At the HISS level, BiSb$_3$S$_4$Te$_2$ [Cm] (uniaxial [010] strain of -2%) shows a calculated smallest direct gap of 1.033 eV.
According to HSE06+D3(BJ), Mg$_3$AlGaSe$_6$ [R3m] has a calculated smallest direct gap of 0.637 eV.
According to GW (G0W0@HSE06), 2H-tungsten(IV) selenide [P6$_3$/mmc] has a calculated smallest direct gap of 2.067 eV. Experiment gives it a smallest direct gap of 1.73 eV (2H).
At the PBEsol+D3(BJ) level, AgAuCl4 [C2/c] (+2% biaxial strain in the (001) plane) shows a calculated smallest direct gap of 0.594 eV.
At the DFT (PBEsol) level, MgZn$_3$O$_4$ [I-42m] (uniaxial [100] strain of +1%) shows a calculated smallest direct gap of 1.272 eV. When MgZn3O4 (alloy, P63mc) is measured, the band gap is 3.83 eV (film, optical absorption).
According to HLE16, BaZrSb2O8 [P-3m1] has a calculated smallest direct gap of 3.019 eV.
At the HSEsol+SOC level, LaYW$_2$N$_6$ [Amm2] shows a calculated smallest direct gap of 2.235 eV.
According to DFT (r2SCAN), SnSi$_2$O$_6$ [Ima2] has a calculated smallest direct gap of 3.995 eV.
At the HLE17 level, Na$_4$SSe [R-3m] shows a calculated smallest direct gap of 3.350 eV.
According to DFT (PBEsol), SrS2 [Immm] (on the lattice of BaS2) has a calculated smallest direct gap of 1.648 eV.
At the DFT (LDA) level, Mg2Zn3O5 [I-4m2] (at 1.5 GPa) shows a calculated smallest direct gap of 1.665 eV. In experiments on Zn0.6Mg0.4O (alloy, wurtzite, P63mc), the optical gap is 4.35 eV (film, 298 K, direct-gap plot, excitonic edge, barrier layer, optical transmittance).
At the HSE03 level, ScInS2 [P63/mmc] shows a calculated smallest direct gap of 2.067 eV and an energy relative to the R3m structure of -13.38 meV/atom.
At the hybrid DFT (HSE06) level, Cs2H2FCl3 [Fmm2] (-2.4% uniaxial strain along [100]) shows a calculated smallest direct gap of 6.224 eV.
According to PBEsol0, Ca6ZrSe8 [Fm-3m] (at 4 GPa) has a calculated smallest direct gap of 2.931 eV.
At the DFT (PBEsol) level, ZnAlSbTe [R3m] shows a calculated smallest direct gap of 1.095 eV.
At the DFT (LDA) level, CuAl$_3$N$_2$S$_2$ [P-4m2] shows a calculated smallest direct gap of 0.885 eV.